| Crystal | Space group | System | expt. | Functional | Result |
|---|---|---|---|---|---|
| Ta2O5 | I4/mmm | - | Ta2O5 (phase not stated): formation enthalpy -489 kcal/mol (298 K) | RPBE | E_form -2.58 eV per atom |
| ordered Cd0.25Zn0.75S0.5Te0.5 | #35 | +0.5% uniaxial strain parallel to [001] | - | PBE0@PBE | theoretical E_gap 2.20 eV |
| NaLiSiH6 | F-43m | +1% uniaxial strain along [111] | - | r2SCAN | min. optical phonon freq. at Γ (imag. as negative) -136.8 cm-1 |
| TiGeSi | #43 | - | - | PET-MAD-S 1.6 (machine-learned potential) | volume per atom 14.8 Å^3/atom |
| Nb4Pt3P8 | #115 | keeping the Nb4Ni3P8 lattice | - | PBEsol | D(E) averaged from about 0.4 eV below to about 0.4 eV above EF 0.420 states/eV per atom |
| Ca3In | Fm-3m | - | - | PET-MAD-S 1.6 (machine-learned potential) | E_form -0.28 eV per atom |
| 2H-silicon carbide | #186 | biaxially strained by +3% in the (0001) plane, cell otherwise fixed | unstrained SiC (P63mc): electronic permittivity 6.51 (in the basal plane, long-wavelength limit of Cauchy fit to measured indices) | PBE+D3(BJ) | mean electronic dielectric constant ε∞ 7.247 |
| ordered Al0.5Ga0.5As | #156 | - | - | HSE06@PBE | theoretical E_gap 1.46 eV |
| VS2 | - | sheet, on the lattice of VSe2 | - | WC | E_vac − EF 5.62 eV |
| octalithium plumbate | #148 | -0.8% uniaxial strain parallel to [0001] | - | r2SCAN | me* 0.72 m0 |
| SnSSe | P3m1 | +0.8% biaxial strain in the (0001) plane | - | PBEsol+D3 | orientationally averaged effective hole mass (harmonic average) 0.691 m0 |
| ZrSnS3Se | #156 | - | - | rVV10 | E_form -1.00 eV per atom |